First-principles data

Formula & Symmetry & System & Functional & Volume [Å³/atom] & experiment \\
\hline
wurtzite ZnTe & - & -1.5% isotropic strain within the (112̄0) plane & r²SCAN & 28.1 & unstrained ZnTe (P63mc): volume = 27.59 Å³/atom (diffraction) \\
Nb₅WCo₄ & P4/mmm, No. 123 & - & LDA & 14.0 & - \\
Cu3Ti-type Cu₃Sn & - & - & SevenNet-0 (machine-learned potential) & 14.5 & volume = 14.05 Å³/atom (diffraction) \\
Cu₂AlBS₄ & Aem2, No. 39 & - & r²SCAN & 16.2 & - \\